First-principles data

With DFT-r2SCAN, we obtain for the (11-20) surface plane of Ti4SnBiN2 (No. 187) (8.0 Å film) a surface energy γ of 1.31 J/m^2. With DFT-r2SCAN, we obtain for sulfur replacing oxygen (6-fold site) in BaLaFeNbO6 (No. 82) (1 in 24) a spin polarization near E_F of -99.51 % and a net spin magnetic moment per cell of 16 μ_B. Calculations on germanium replacing silicon in CaLaGaSi (No. 38) (1 in 7) with r²SCAN+rVV10 yield a density of states within about 0.4 eV of the Fermi energy of 0.455 states/eV per atom. With r²SCAN+rVV10, we obtain for cobalt replacing tin in 1T-tin diselenide (No. 164) (1 in 9) (remark: doubtful: the moment doesn't fit the electron count, so bands are partly filled on this k-mesh) a net spin magnetic moment per cell of 0.750 μ_B and a largest atomic spin magnetic moment of 0.097 μ_B. With DFT-r2SCAN, we obtain for the (11-20) surface plane of CoPt2Cu2 (No. 160) (8.0 Å film) a calculated band gap of 0.00 eV. With DFT-r2SCAN, we obtain for Ta substituting for Zr (site 1 of 2) in Zr3Ir2NiZnAl2 (Cm) (1 in 9) a density of states within about 0.4 eV of the Fermi energy of 0.508 states/eV per atom. With sX-LDA, we obtain for rhenium replacing manganese in Cu4MnTe4 (No. 121) (1 in 4) a net spin magnetic moment per cell of 12.79 μ_B and a largest atomic spin magnetic moment of 4.603 μ_B. With r²SCAN+SOC, we obtain for the (110) surface of ZrAu (P4/nmm) (12.4 Å film) a workfunction of 4.27 eV. Calculations on the (1 1 0) surface plane of YPd2Ga (No. 62) (7.6 Å film) with DFT (LDA) yield a density of states within about 0.2 eV of the Fermi energy of 0.533 states/eV per atom. Calculations on the (1 1 0) surface plane of Sn4SeTe3 (No. 13) (11.1 Å film) with HISS yield a calculated direct gap E_g,dir of 0.841 eV. Calculations on the (100) surface of BaAg2In2 (P4/nmm) (4.8 Å film) with DFT-HSE06 (remark: doubtful: the cells may differ in a second way, such as a distortion that only some of them made, so their differences needn't come from the stated change) yield a workfunction of 3.47 eV. With DFT-r2SCAN, we obtain for PtAu4Ag4 (No. 139) a calculated band gap of 0.00 eV. With DFT-r2SCAN, we obtain for platinum replacing gallium in wurtzite gallium nitride (1 in 18) a net spin magnetic moment per cell of 3 μ_B and a largest atomic spin magnetic moment of 1.183 μ_B. With r²SCAN+D3(BJ), we obtain for MgY2N (P63/mmc) a density of states within about 0.4 eV of the Fermi energy of 0.820 states/eV per atom. Calculations on Pt3Cu (No. 123) with MEAM (force field) yield a volume of 14.3 Å³ per atom. With DFT-r2SCAN, we obtain for Nb4Co3Ni3Al2 (No. 6) a bulk modulus K of 213 GPa. Calculations on magnesium replacing bismuth in Ti3Bi (No. 223) (1 in 8) with DFT-r2SCAN yield a substitutional energy of 1.54 eV. Calculations on gold replacing silver in Zr4Ag (No. 139) (1 in 5) with PET-MAD-S 1.6 (machine-learned potential) yield a substitutional energy of -1.07 eV. Calculations on gold replacing copper (site 1 of 2) in Cu3Nb2O8 (No. 2) (1 in 6) with DFT-r2SCAN (remark: not the ground state) yield a unit cell dimension a of 5.280 Å, a unit cell dimension b of 5.475 Å, a unit cell dimension c of 6.061 Å, an average distance from the dopant site to its 4 nearest neighbors of 1.986 Å and a per-atom volume change ΔV/V_0 of 3.329 %. With PET-OMAD-S (machine-learned potential), we obtain for NaPb4B3N6 (Im-3m) a Poisson's ratio (Voigt–Reuss–Hill average) of 0.230, a v_L (polycrystal) of 4.346 km s⁻¹, an aggregate shear-wave velocity V_S of 2.573 km s⁻¹ and a Debye temperature from elastic wave velocities of 343.2 K. Calculations on RhPt4Cu7 (No. 164) with DFT-HSE06 yield an E_form of -0.16 eV per atom. Calculations on a neutral Sc vacancy (16-fold site) in Sc3Cu2Al7 (C2/m) (36-atom cell, from the pure elements) with DFT-HSE06 (remark: doubtful: it includes the strain energy of another functional's geometry) yield a formation energy of 3.04 eV. Calculations on the (001) surface of LiCdBO3 (P-1) (5.5 Å film) with r²SCAN+D4 yield an EA of 2.81 eV. With DFT-PBEsol, we obtain for Mg4SiGeO8 (F-43m) an effective mass of electrons of 0.36 m_0. Calculations on the neutral fluorine vacancy in FrMnF3 (No. 221) (30-atom cell, from the pure elements) with DFT-r2SCAN yield a formation energy of 6.21 eV. Calculations on a neutral Pt-on-Sn antisite (site 2 of 2) in Sn4PtS10 (P-3m1) (45-atom cell) with HISS yield a calculated largest energy gap near the Fermi level of 1.951 eV and a calculated energy of the lowest unoccupied state relative to the highest occupied state of 1.951 eV. With DFT (LDA), we obtain for a freestanding sheet of tin dioxide (No. 164) (2 layers) (remark: doubtful) a directional harmonic mean hole mass ⟨1/m_h*⟩⁻¹ of 4.012 m_0. With DFT (LDA), we obtain for MgAg2GeO4 (No. 82) an E_form of -1.54 eV per atom. With DFT-PBEsol, we obtain for the (1 0 0) surface plane of Mg2HgZnSe4 (No. 121) (14.8 Å film) a calculated band gap of 1.37 eV. Calculations on wolframite-type magnesium molybdate with CHGNet 0.3.0 (machine-learned potential) yield a volume of 11.4 Å³ per atom. In experiments on MgMoO4 (C2/m), the volume is 13.23 Å³/atom (293 K, diffraction). Calculations on PtPdTe4 (C2/m) with DFT-HSE06 yield a density of states within about 0.4 eV of the Fermi energy of 0.348 states/eV per atom. Calculations on Au substituting for Pd in Rh7Pd (Fm-3m) (1 in 4) with DFT-r2SCAN yield a unit cell dimension a of 7.651 Å, an average distance from the dopant site to its 12 nearest neighbors of 2.730 Å and a per-atom volume change ΔV/V_0 of 0.557 %.